Crystal & Symmetry & Case & Method & Remark & Result & measured \\
\hline
MnCoNi2B4 & Pm & - & DFT-LDA & - & DOS within ~0.2 eV of E_F 0.456 states/eV per atom; largest single-site spin moment (m_max) 0.000 μB & - \\
InAlWO6 & P-31c & +2.4% biaxial strain in the (11-20) plane, other dimensions held & DFT (PBEsol) & doubtful & direction-averaged hole mass m_h (harmonic mean) 2.020 m_e & - \\
tetragonal spinel ZnV2O4 & - & - & DFT (r2SCAN) & - & power reflection coefficient at 589 nm 15.65 %; index of refraction n for 589 nm light 2.280; extinction coefficient at 589 nm 0.230; index of refraction n for 193 nm light 2.856; extinction coefficient at 193 nm 1.014 & - \\
TiNi2 & Fd-3m & - & DFT (PBEsol) & - & lowest optical-branch frequency at the BZ center (negative for an imaginary mode) -34.12 cm-1 & - \\
Hg2Zn5S5Se2 & R3m & - & hybrid DFT (HSE06) & - & calculated VBM–CBM gap 1.72 eV & - \\
Pb2CdI6 & P-31m & - & DFT-LDA & - & cell volume per atom 36.5 Å³ per atom & - \\
Mg4Zn3O7 & R-3m & - & mBJ & - & conduction-band effective mass 0.46 m_e & - \\
Ag2HfSO6 & Fm-3m & at 2.5 GPa & HLE17 & - & direction-averaged hole mass m_h (harmonic mean) 2.312 m_e & - \\
Ni3Al (trinickel aluminide) & I4/mmm & - & hybrid DFT (HSE06) & - & longitudinal acoustic velocity (polycrystalline average) 6.086 km s⁻¹; transverse elastic wave velocity in the polycrystal 2.977 km s⁻¹; Debye temperature derived from elastic moduli 447.7 K & Ni3Al (Pm-3m): Debye temperature 360 K (X-ray diffraction) \\
Hf6CrSn2 & P-62m & +3.6% biaxial strain in the (10-10) plane & DFT (PBEsol) & - & cell volume per atom 21.0 Å³ per atom & - \\
Ga2AlB2P5 & R3m & - & DFT (r2SCAN) & - & ΔE_f -0.30 eV atom⁻¹ & - \\
Ca3Fe2O5Br2 & I4/mmm & - & DFT (r2SCAN) & - & crystal density 4.079 g/cm^3; average nearest-neighbour interatomic distance 2.262 Å; cell length a 3.866 Å; unit-cell parameter c 25.70 Å; mean Br-site bond distance (CN = 14) 3.466 Å & - \\
Cs2Sb2TeSe3 & P1 & - & PET-OMat-S+D3(BJ) (machine-learned potential) & - & ΔE_f -0.63 eV atom⁻¹ & - \\
LaMnAl6 & P4/mmm & spins alternating (110) planes & r2SCAN+rVV10 & doubtful: it includes the strain energy of another functional's geometry & total energy relative to the ferromagnetically initialized calculation 144.9 meV per Mn atom & - \\
Co2AuCuSn4 & P-3m1 & - & DFT (r2SCAN) & - & cell volume per atom 18.4 Å³ per atom & - \\
Ba5Bi2OSe & P4/mmm & - & SG4 & - & single-crystal elastic constant C13 19.01 GPa; single-crystal elastic constant C33 65.46 GPa; single-crystal elastic constant C44 15.68 GPa; Poisson's ratio ν_H in the Hill approximation 0.261; longitudinal acoustic velocity (polycrystalline average) 3.204 km s⁻¹; transverse elastic wave velocity in the polycrystal 1.822 km s⁻¹ & - \\
In2SnF4 & I4/mmm & - & DFT-LDA & - & Debye temperature derived from elastic moduli 223.3 K & - \\
VClBr3 & Pmn21 & - & DFT-LDA & doubtful: it includes the strain energy of another functional's geometry & ΔE_f -1.33 eV atom⁻¹ & - \\
Hg5Se4Te & R3m & - & DFT (r2SCAN) & - & ΔE_f -0.22 eV atom⁻¹ & - \\
NiRh3Co4 & P4mm & - & DFT (PBEsol) & - & DOS within ~0.2 eV of E_F 1.441 states/eV per atom; degree of spin polarisation around E_F -22.59 %; largest single-site spin moment (m_max) 1.662 μB & - \\
Sr2NiTaO6 & Fm-3m & spins ferromagnetic & DFT (PBEsol) & - & DOS within ~0.4 eV of E_F 0.175 states/eV per atom; degree of spin polarisation around E_F 76.35 %; largest single-site spin moment (m_max) 0.801 μB & - \\
RbSrSb & P63/mmc & on the lattice of KSrSb & MACE-MPA-0 (machine-learned potential) & - & Hill-averaged shear modulus G_H 17.58 GPa; polycrystalline Young's modulus (Hill) 44.10 GPa; single-crystal elastic constant C11 52.79 GPa; single-crystal elastic constant C12 21.77 GPa; single-crystal elastic constant C13 18.86 GPa; single-crystal elastic constant C33 45.64 GPa & - \\
SiO2 (silicon dioxide) & I41/amd & +1% uniaxial strain along [100], other dimensions held & DFT (PBEsol) & - & strain energy E_s 0.933 meV per atom; σ (uniaxial, tension positive) 1.483 GPa & - \\
Nb3MoSe2Te6 & P3m1 & -1% uniaxial strain along [1-100] & r2SCAN-L & - & DOS within ~0.4 eV of E_F 0.679 states/eV per atom & - \\
C14H18Br2At2N2 & P-1 & - & DFT (r2SCAN) & doubtful & cell length a 7.714 Å; cell length b 8.409 Å; first-shell ⟨d⟩ at the At site 2.989 Å & - \\
L12 VPt3 & - & at 6 GPa & DFT (r2SCAN) & - & magnetic moment 0.33 μ_B/atom & VPt3 (Pm-3m) at ambient pressure: saturation moment per atom 0.025 μB (4.2 K, high-field magnetization to 150 kOe) \\
CaInI3 & P21/m & - & rev-vdW-DF2 & doubtful: it includes the strain energy of another functional's geometry & energy relative to the R3m phase -63.13 meV per atom & - \\
ZnSiPBi & Cc & - & DFT (r2SCAN) & without LO-TO splitting & highest optical phonon frequency at Γ 446 cm-1 & - \\
o-hafnium dioxide & Pca21 & - & MACE-MPA-0+D3(BJ) (machine-learned potential) & - & cell volume per atom 11.1 Å³ per atom & HfO2 (P21/c): volume 11.53 Å³/atom (diffraction) \\
ZnAs2F12 & P-1 & - & M06-SX & - & calculated minimum vertical band gap 7.756 eV & - \\
Ca8Co & Fm-3m & -0.75% uniaxial strain along [110] & DFT (r2SCAN) & - & strain energy E_s 0.199 meV per atom; σ (uniaxial, tension positive) -0.234 GPa & - \\
PbMgSe2 & P4/mmm & - & DFT (PBEsol) & - & ΔE_f -0.52 eV atom⁻¹ & - \\